Computed values

Calculations on CdS (P4₂/mnm) with Stillinger-Weber (force field) yield a volume per atom of 27.3 A^3/atom. Measurements on CdS (F-43m) find a volume of 24.81 Å³/atom (diffraction). Calculations on Al₅As₂Sb₃ (I-4m2) ((001) biaxial strain, ε∥ = +2%, ε⊥ = 0) with DFT (r2SCAN) yield an E(ε) − E(0) of 9.084 meV per atom and a ⟨σ∥⟩ (tension positive) of 2.611 GPa. With DFT (PBEsol), we obtain for CaTlSbI4Br2 (C2) a volume per atom of 40.6 A^3/atom. Calculations on Ba₂ScBiO₆ (R-3) (-2% isotropic strain within the (0001) plane) with mBEEF yield an E(ε) − E(0) of 10.39 meV per atom and a ⟨σ∥⟩ (tension positive) of -5.511 GPa. With HSE06+D3(BJ), we obtain for InGaSe2I2 (Cm) (-0.75% biaxial strain in the (010) plane) (remark: without LO-TO splitting) an ω_max(Γ) of 268 cm⁻¹. With rVV10, we obtain for 1T-TiS₂ (P-3m1) ([1-100], [11-20] shear strain component = +1.2%) (remark: without LO-TO splitting) an ω_max(Γ) of 349 cm⁻¹. Calculations on BaCuSn (P4/nmm) with WC (remark: doubtful: it includes the strain energy of another functional's geometry) yield a ΔEf of -0.42 eV per atom. With DFT (PBEsol), we obtain for Ba₂HfO₄ (I4/mmm) a calculated band gap of 3.37 eV.